We ran PET-OMat-S (machine-learned potential) on CaF2-type Al2Pt and found that its bulk modulus is 132 GPa.
When HfZrNi2Si4 (Pm) (+1.5% biaxial strain in the (001) plane, other dimensions held) is calculated with DFT (PBEsol), the mean distance to the nearest neighbour is 2.462 Å, the shortest distance from Si to its first shell of neighbours is 2.360 Å and the longest distance from Si to its first shell of neighbours is 2.943 Å.
Measurements on CO2 (Pa-3) at ambient pressure find a volume of 14.82 Å³/atom (150 K, diffraction). We ran PET-OMat-S (machine-learned potential) on trigonal CO2 (P3121) (at 5 GPa) and found that its volume is 7.2 Å³ per atom.
When Hf2MoCN2 (P3m1) (-1.5% biaxial strain in the (0001) plane, other dimensions held) is calculated with PET-OMat-S (machine-learned potential), the energy relative to the unstrained cell is 10.12 meV/atom and the mean in-plane stress, positive in tension is -9.568 GPa.
We ran DFT (PBE) on CdZnSeTe (P3m1) (-0.5% biaxial strain in the (0001) plane) and found that its volume is 29.9 Å³ per atom.
We ran rVV10 on trigonal Mo2SeTe3 (P3m1) (+1% uniaxial strain along [0001]) and found that its energy relative to the unstrained cell is 0.372 meV/atom and its uniaxial stress, positive in tension is 0.453 GPa.
When rhombohedral HfMnO3 (R3c) (+1.5% biaxial strain in the (0001) plane, other dimensions held) is calculated with DFT (PBE), the electron effective mass is 0.82 electron masses.
We ran PET-OMat-S (machine-learned potential) on NbVO5 (Cc) and found that its lowest optical phonon at the zone centre (negative if imaginary) is 117.0 cm⁻¹.
When monoclinic In2GaBN4 (Cm) (at 6 GPa) is calculated with DFT (PBE), the lattice constant a is 11.85 Å, the lattice constant b is 3.242 Å, the lattice constant c is 5.500 Å, the density is 6.412 g/cm³, the mean distance to the nearest neighbour is 1.793 Å and the shortest distance from N to its first shell of neighbours is 1.499 Å.
We ran DFT (PBE) on cubic Co2Zr4B (Fd-3m) and found that its lattice constant a is 12.40 Å.
When Ni3In2Bi2 (C2/m) (+2.4% biaxial strain in the (010) plane, other dimensions held) is calculated with DFT (PBEsol), the density of states within about 0.2 eV of the Fermi level is 0.494 states/eV per atom, the energy relative to the unstrained cell is 9.591 meV/atom and the mean in-plane stress, positive in tension is 3.313 GPa.
When tetragonal Fe2SbO5 (I41/amd) is calculated with DFT (PBEsol), the formation energy is -1.08 eV per atom.
In experiments on unstrained YLiCs2Cl6 (Fm-3m), the refractive index is 1.81 (at 305 nm). When elpasolite YLiCs2Cl6 (+2% uniaxial strain along [110]) is calculated with r2SCAN meta-GGA, the lowest optical phonon at the zone centre (negative if imaginary) is 40.42 cm⁻¹, the mean electronic relative permittivity is 2.791 and the long-wavelength refractive index (mean over directions) is 1.671.
We ran PET-MAD-S 1.6 (machine-learned potential) on orthorhombic Zn5Cd3 (Pmm2) (remark: doubtful: it relaxed to a cell whose proportions differ from the given one's by over 8%) and found that its lowest optical phonon at the zone centre (negative if imaginary) is 43.61 cm⁻¹.
When WMoS4 (P-6m2) (-1% uniaxial strain along [11-20]) is calculated with optB88-vdW (remark: doubtful), the electron effective mass is 0.64 electron masses.
When a two-dimensional structure of NbTe2 (on the lattice of VTe2) is calculated with DFT (PBE), the work function is 4.61 eV.
When cubic Bi2CaO4 (Fd-3m) is calculated with CHGNet 0.3.0 (machine-learned potential), the volume is 17.8 Å³ per atom.
Experimentally, unstrained SnO2 (P42/mnm) has a band gap of 3.3 eV (powder, diffuse-reflectance absorption edge). We ran HSE06 hybrid DFT on tetragonal SnO2 (P42/nmc) (on the lattice of ZrO2) and found that its calculated smallest direct gap is 2.654 eV.
In the lab, MgSiN2 (Pna21) shows a Poisson's ratio of 0.246 (powder), a longitudinal speed of sound of 10.33 km/s (polycrystal) and a transverse speed of sound of 5.99 km/s (polycrystal). When chalcopyrite MgSiN2 is calculated with DFT (PBEsol), the elastic constant C13 is 155.2 GPa, the elastic constant C33 is 193.9 GPa, the elastic constant C44 is 168.1 GPa, the Poisson's ratio (Hill average) is 0.272, the longitudinal speed of sound in a polycrystal is 9.874 km/s and the transverse speed of sound in a polycrystal is 5.526 km/s.
We ran SevenNet-0 (machine-learned potential) on PtPdGeSi (Pmc21) and found that its bulk modulus is 131 GPa.
When Zn2PI (R3m) (at 1.5 GPa) is calculated with PET-MAD-S 1.6+D3(BJ) (machine-learned potential), the volume is 24.1 Å³ per atom.
When cubic In4SbN3 (P-43m) is calculated with r²SCAN+D3(BJ)-ATM, the bulk modulus is 99 GPa.
When orthorhombic Ga4CaBaO8 (Imm2) (-1% biaxial strain in the (001) plane) is calculated with DFT (PBEsol), the longest distance from Ga to its first shell of neighbours is 1.849 Å and the strain normal to the (001) plane is 0.787 %.
When hexagonal In2CdGeO6 (P-6m2) is calculated with SevenNet-l3i5 (machine-learned potential), the bulk modulus is 104 GPa.